Simulation summary

Hg4SeS3 (P-43m)
functional: PET-MAD-S 1.6 (machine-learned potential)
mean atomic volume: 27.0 A^3/atom

In3AlP4 (Cm)
functional: DFT-PBEsol
a-axis lattice constant: 7.069 Å
unit-cell parameter b: 4.086 Å
unit-cell parameter c: 13.55 Å
ρ: 4.268 g/cm³
average distance from each atom to its closest neighbor: 2.472 Å
mean interatomic distance between aluminum and its 4 nearest neighbouring atoms: 2.429 Å

WTeMo2O12 (P4)
functional: DFT-PBEsol
max. Γ phonon freq. (computed cell): 1040 cm^-1

Tl4InGa3Se8 (P-42m)
functional: DFT-r2SCAN
electron effective mass: 0.38 m_0

WMoS2Se2 (Pm), free-standing 2D crystal, 1-layer
functional: r²SCAN+D3(BJ)
calculated minimum direct energy gap: 1.716 eV
experiment: WMoS2Se2 (alloy, P63/mmc): optical gap = 1.74 eV (nanostructure, UV-Vis absorbance)

Mg3ZnSe3S (P4/mmm)
functional: DFT-PBEsol
remark: doubtful
mean density of states in a window of roughly ±0.4 eV centred on E_F: 0.054 states/eV per atom

hexagonal GaS, free-standing 2D crystal, 1-layer
functional: DFT (LDA)
ΔH_f: -0.70 eV per atom

α-cristobalite GeO2
functional: DFT-PBEsol
G_H: 23.43 GPa
modulus of elasticity (Hill average): 49.23 GPa
elastic constant C11: 42.08 GPa
elastic constant C12: 1.91 GPa
elastic constant C13: 9.02 GPa
elastic constant C33: 40.60 GPa
experiment: GeO2 (amorphous, vitreous): shear modulus = 18.9 GPa (77 K), Young's modulus = 43.3 GPa (298 K)